Simulation summary

formula & space group & system & method & remark & result & lab value \\
\hline
4H-tin disulfide & - & uniaxial strain ∥ [112̄0]: -1% & rev-vdW-DF2 & - & photon energy at which the absorption coefficient reaches 10 μm⁻¹ 2.090 eV; reflectivity at 589 nm 32.69 %; n(589 nm) 3.600; extinction coefficient at 589 nm 0.483; n(193 nm) 1.988; extinction coefficient at 193 nm 2.833 & unstrained SnS2 (P-3m1): refractive index 2.16 (along c) \\
monoclinic C₂H₁₂Tl₂N₂ & P2₁/c, no. 14 & - & HSE06+D3(BJ) & - & calculated band-gap energy 4.65 eV & - \\
tetragonal FeMgSc₂ & P4/mmm, no. 123 & - & SevenNet-0 (machine-learned potential) & - & lowest optical phonon frequency at Γ (imaginary shown as negative) 46.16 cm-1 & - \\
triclinic C₆H₁₀N₄O & P1̄, no. 2 & - & PBEsol+D3(BJ) & doubtful & harmonic average of the effective mass of holes over crystal directions 5.115 m₀ & - \\
trigonal ordered CaAuAs₀.₅Sb₀.₅ & P3m1, no. 156 & +3% biaxial strain parallel to (0001), zero out-of-plane strain & r2SCAN & doubtful & strain energy per atom 27.36 meV/atom & - \\
Ga2SeSTe & Cc & +4.5% shear strain between [010] and [001] & optB88-vdW & - & conduction-band effective mass 0.30 m₀ & - \\
orthorhombic CuMnSc₂Si₄ & Amm2, no. 38 & - & PBEsol+DMFT & - & long-time d-shell moment in the paramagnet (maximum over sites) 0.440 μ_B; largest instantaneous d-electron local moment 1.910 μ_B; mass enhancement m*/m 1.241 & - \\
Cu2AuTe6 & P-31m & on the lattice of Pd2AuTe6 & OFR2 & - & DOS near EF (about ±0.2 eV) 0.523 states/eV per atom & - \\
rhombohedral BaLa₂O₆Sn & R3̄, no. 148 & - & evGW0@r²SCAN & - & calculated lowest direct bandgap 5.974 eV & - \\
C4H6N6Se3 & C2/c & - & LDA & - & harmonic average of the effective mass of holes over crystal directions 1.819 m₀ & - \\
tetragonal chromium(II) oxide & P4₂/mmc, no. 131 & -2.4% equibiaxial strain in (001) & HSE06 & - & net magnetization 0.00 μB/atom & - \\
orthorhombic ordered MgS₀.₅Te₀.₅ & Pmc2₁, no. 26 & - & r2SCAN & - & formation energy from the elements -1.33 eV atom⁻¹ & - \\
tetragonal CoIn₃ & P4₂/mnm, no. 136 & +0.8% equibiaxial strain in (100) & PET-MAD-S 1.6 (machine-learned potential) & - & volume 20.6 Å³ per atom & unstrained CoIn3 (P42/mnm): volume 20.70 Å³/atom (diffraction) \\
cubic AlMnNb₆ & Pm3̄, no. 200 & - & PBEsol+DMFT & - & long-time d-shell moment in the paramagnet (maximum over sites) 0.590 μ_B; largest instantaneous d-electron local moment 2.301 μ_B; mass enhancement m*/m 1.226 & - \\
trigonal C₂HfNb₃P₂ & P3m1, no. 156 & - & HSE12s+SOC & - & DOS near EF (about ±0.2 eV) 0.217 states/eV per atom & - \\
HfZr2VN4 & Cm & -1.5% uniaxial strain along [100] & HISS & - & net magnetization 0.00 μB/atom & - \\
tetragonal Al₃Co₂Cu & I4/mmm, no. 139 & shear strain of +6.75% between the [100] and [001] directions & r2SCAN & - & DOS near EF (about ±0.4 eV) 0.473 states/eV per atom; strain energy per atom 24.12 meV/atom; shear stress σs 9.668 GPa & - \\
V3Mo4 & R-3 & - & PET-OMAD-S (machine-learned potential) & - & VRH shear modulus G 62.48 GPa; Hill Young's modulus EH 171.4 GPa; second-order elastic constant C11 301.0 GPa; second-order elastic constant C12 173.0 GPa; second-order elastic constant C13 193.1 GPa; second-order elastic constant C33 282.4 GPa & - \\
Ni2CuSn & P4/mmm & - & PET-OMat-S (machine-learned potential) & - & VRH shear modulus G 56.89 GPa; Hill Young's modulus EH 151.2 GPa; structural energy difference relative to the Fm3̄m form 12.49 meV/atom; polycrystalline Poisson's ratio ν (Hill average) 0.328; isotropic aggregate VP 4.885 km/s; speed of sound (shear waves, polycrystal) 2.469 km/s & - \\
rhombohedral Ge₃Nb₂V₂ & R3̄m, no. 166 & - & r2SCAN & doubtful: the run may have ended in a false, metastable or unconverged electronic or spin state & density ρ 7.251 g/cm³; mean distance to the closest neighbouring atom 2.578 Å; lattice constant a 4.204 Å; c-axis length 22.70 Å; average nearest-neighbor distance at the 6-coordinate V site 2.617 Å & - \\
monoclinic CH₇P₇O₄ & Pc, no. 7 & - & r2SCAN & - & conduction-band effective mass 2.57 m₀ & - \\
monoclinic C₄H₇I₂NS₂ & Cc, no. 9 & uniaxial strain ∥ [010]: +2.4% & PBEsol & - & lowest optical phonon frequency at Γ (imaginary shown as negative) 20.29 cm-1; mean high-frequency relative permittivity 3.858; direction-averaged n(0) 1.964 & - \\
trigonal Ag₃In₄Ni₅ & P3m1, no. 156 & - & r2SCAN & - & formation energy from the elements 0.04 eV atom⁻¹ & - \\
hexagonal PdS₂V & P6̄m2, no. 187 & - & r²SCAN+rVV10 & - & calculated band-gap energy 0.00 eV & - \\
rhombohedral SSeSn & R3m, no. 160 & lattice parameters set to WSSe values & r²SCAN+D3(BJ) & - & DOS near EF (about ±0.2 eV) 0.372 states/eV per atom & - \\
Sn3Cl2Br4 & P-3m1 & - & HSE12s & - & photon energy at which the absorption coefficient reaches 10 μm⁻¹ 3.780 eV; reflectivity at 589 nm 16.61 %; n(589 nm) 2.376; extinction coefficient at 589 nm 0.000; n(193 nm) 1.846; extinction coefficient at 193 nm 1.879 & - \\
tetragonal AlS₄SrV & P4/nbm, no. 125 & - & r²SCAN+D3(BJ)-ATM & doubtful & harmonic average of the effective mass of holes over crystal directions 2.964 m₀ & - \\
trigonal ordered Ta₀.₅Nb₀.₅Pt₂ & P3̄m1, no. 164 & - & PET-OMat-S (machine-learned potential) & - & second-order elastic constant C11 344.4 GPa; second-order elastic constant C12 197.9 GPa; second-order elastic constant C13 147.0 GPa; second-order elastic constant C33 371.6 GPa; second-order elastic constant C44 -27.53 GPa & - \\
SnSiC2 & Pmm2 & - & rev-vdW-DF2 & - & volume 15.0 Å³ per atom & - \\
orthorhombic CrIrTe & Cmcm, no. 63 & at 6 GPa & HSE06+D3(BJ) & - & calculated band-gap energy 0.00 eV & - \\
monoclinic Cu₅S₇Sn₂ & C2, no. 5 & +2.4% equibiaxial strain in (100) & PBEsol & - & DOS near EF (about ±0.4 eV) 0.371 states/eV per atom; strain energy per atom 5.976 meV/atom; average in-plane stress (σxx + σyy)/2 (tensile > 0) 2.138 GPa & - \\
rhombohedral Fe₃N₈ & R3̄m, no. 166 & FM configuration & LDA & - & maximum site-projected spin moment 1.117 μ_B & - \\